Experiment gives BaMoO4 (I41/a) a volume of 16.67 Å³/atom (298 K, diffraction). With HSE06, we obtain for scheelite-type BaMoO4 (space group I41/a) an average volume per atom of 16.9 Å³/atom.
Calculations on intermetallic Ca3MgIn (space group Cmcm) with HSE12s yield a computed Eg of 0.00 eV.
With PET-OMat-S (machine-learned potential), we obtain for intermetallic Ti6TaMoCu4 (space group I4/mmm) an average volume per atom of 15.3 Å³/atom.
Calculations on a neutral tantalum vacancy (V(Ta)) (site 1 of 3) in intermetallic TiTa3Mo4 (space group P4/mmm) (pure-element reservoirs, 32-atom supercell) with GGA-PBEsol yield a defect formation enthalpy ΔHf of 4.41 eV.
Calculations on cadmium incorporated on the gallium sublattice (Cd(Ga)) in intermetallic ScPtGa (space group P31m) (1-in-9 replacement) with r2SCAN+D3(BJ)-ATM+SOC yield a mean density of states in a window of roughly ±0.4 eV centred on EF of 0.536 states/eV per atom.
With GGA-PBEsol, we obtain for the (0001) facet of yttrium selenide Y2Se3 (space group R-3c) (thickness t = 9.6 Å) a VBM depth below vacuum of 6.63 eV.
With GGA-PBEsol, we obtain for the (0 1 0) facet of intermetallic CoNi (space group Pnma) (thickness t = 7.9 Å) a work function φ of 5.18 eV.
Calculations on Na substituting for Cr in Cr3Si (space group Pm-3n) (1 in 24) with r2SCAN-L (remark: doubtful: it includes the strain energy of another functional's geometry) yield a substitutional energy of 4.18 eV.
Calculations on TaW3S7Se (space group Pm) with TASK yield a mean density of states in a window of roughly ±0.4 eV centred on EF of 0.225 states/eV per atom.
Calculations on the (11-20) facet of silver manganese selenide AgMnSe2 (space group P-3m1) (thickness t = 5.6 Å) with r2SCAN+rVV10 yield a mean density of states in a window of roughly ±0.2 eV centred on EF of 0.411 states/eV per atom, a spin polarisation in the vicinity of the Fermi level of 99.93 % and a largest local magnetic moment (spin contribution) of 4.190 μ_B.
With r²SCAN, we obtain for the (1 0 0) facet of strontium manganese iridium phosphide SrMnIrP2 (space group I-4m2) (thickness t = 3.9 Å) a work function φ of 4.46 eV.
With mBEEF, we obtain for the neutral tin self-interstitial (Sn(i)) in intermetallic Ag6InSn (space group P-6m2) (pure-element reservoirs, 24-atom supercell) (remark: doubtful: it includes the strain energy of another functional's geometry) a defect formation enthalpy ΔHf of 2.58 eV.
Calculations on the (1 0 0) facet of intermetallic VSn2 (space group I4/mcm) (thickness t = 10.0 Å) with HSE06 yield a computed Eg of 0.00 eV.
With r²SCAN, we obtain for Ge3Si3N8 (space group Cc) an average distance d_avg from Ge to the 4 nearest atoms of 1.829 Å.
With optB88-vdW, we obtain for intermetallic NbMo2 (space group Fd-3m) a mean density of states in a window of roughly ±0.4 eV centred on EF of 1.110 states/eV per atom.
Calculations on neutral hydrogen at an interstitial site (H(i)) in calcium aluminum silicide Ca4Al3Si (space group Pmm2) (pure-element reservoirs, 32-atom supercell) with SevenNet-0 (machine-learned potential) yield a defect formation enthalpy ΔHf of -0.87 eV.
Calculations on the (10-10) surface of Cu3Sn (space group P63/mmc) (14.3 Å film) with GGA-PBEsol yield a γ_surf of 1.07 J m-2.
Calculations on intermetallic LiZrCuAu3 (space group R3m) with MS0 yield a formation energy from the elements of -0.40 eV atom⁻¹.
When undoped Tl2Hg3Se4 (C2/c) is measured, the optical gap is 1.57 eV (at an unstated temperature). With HSE06, we obtain for arsenic incorporated on the selenium sublattice (As(Se)) (site 1 of 2) in thallium mercury selenide Tl2Hg3Se4 (space group C2/c) (1-in-16 replacement) a computed widest DOS gap near the Fermi level EF of 1.359 eV and a computed energy gap between occupied and unoccupied states of 0.000 eV.
With GGA-PBEsol, we obtain for the (1 0 0) facet of intermetallic La3IrPt2 (space group C2/m) (thickness t = 13.7 Å) a computed Eg of 0.00 eV.
With vdW-DF3-opt1, we obtain for tin incorporated on the indium sublattice (Sn(In)) (next to 4 Ga and 8 In) in intermetallic In6GaBi (space group P4/mmm) (1-in-24 replacement) a mean density of states in a window of roughly ±0.4 eV centred on EF of 0.461 states/eV per atom.
With GGA-PBEsol, we obtain for the (101) surface of V4WIr5 (space group P4/mmm) (10.8 Å film) a work function φ of 4.52 eV.
With r²SCAN, we obtain for Al3Ga5As7Sb (space group Pm) a ρ of 4.731 g/cm³, an average nearest-neighbor distance ⟨dNN⟩ of 2.463 Å, a cell parameter a of 7.023 Å, a unit cell dimension b of 4.059 Å, a unit cell dimension c of 13.45 Å and a lattice angle β of the conventional cell of 100.1 deg.
With vdW-DF-cx, we obtain for a slab cut parallel to the (100) plane of Cs2MoOF5 (~10 Å thick ({110} of the parent cubic lattice), outermost F replaced by Br) an E_vac − E_CBM of 4.36 eV.
With HSE06, we obtain for a neutral O interstitial in Zr7TaC4N4 (space group Pm) (32-atom cell, from the pure elements) (remark: doubtful: it includes the strain energy of another functional's geometry) a defect formation enthalpy ΔHf of -0.22 eV.
With GGA-PBEsol, we obtain for the (0 1 0) facet of NaO2Br (space group P2_1/c) (thickness t = 17.0 Å) an E_vac − E_CBM of 2.89 eV.
With r2SCAN+SOC, we obtain for the (1 1 0) facet of intermetallic AuBi (space group Fm-3m) (thickness t = 18.6 Å) a γ_surf of 0.54 J m-2.
With r²SCAN, we obtain for palladium incorporated on the nickel sublattice (Pd(Ni)) in L10 NiCu (1-in-16 replacement) a cell parameter a of 2.485 Å, a unit cell dimension c of 3.583 Å, a ⟨dNN⟩ (dopant site, 12-fold coordination) of 2.553 Å and a change in average atomic volume of 1.500 %.
Calculations on a neutral oxygen vacancy (V(O)) (4-fold site) in calcium platinum oxide Ca2PtO4 (space group Cmmm) (supercell size: 28 atoms) with HSE06 (remark: doubtful) yield a computed widest DOS gap near the Fermi level EF of 1.855 eV.
With PBEsol+D3(BJ), we obtain for BaMgAgGa (space group R3m) a mean density of states in a window of roughly ±0.4 eV centred on EF of 0.634 states/eV per atom.
Calculations on cesium incorporated on the barium sublattice (Cs(Ba)) in barium nickel oxide Ba3NiO4 (space group R-3c) (1-in-12 replacement) with r²SCAN yield a cell parameter a of 7.878 Å, a unit cell dimension c of 16.78 Å, a ⟨dNN⟩ (dopant site, 7-fold coordination) of 3.020 Å and a change in average atomic volume of 1.860 %.
With GGA-PBEsol, we obtain for the neutral manganese self-interstitial (Mn(i)) in intermetallic Mg14MnBi (space group P-6m2) (supercell size: 32 atoms) (remark: doubtful: this method may have relaxed the cell to another structure than the given one) a spin polarisation in the vicinity of the Fermi level of -12.46 % and a net spin magnetization integrated over the cell of 5.821 μ_B.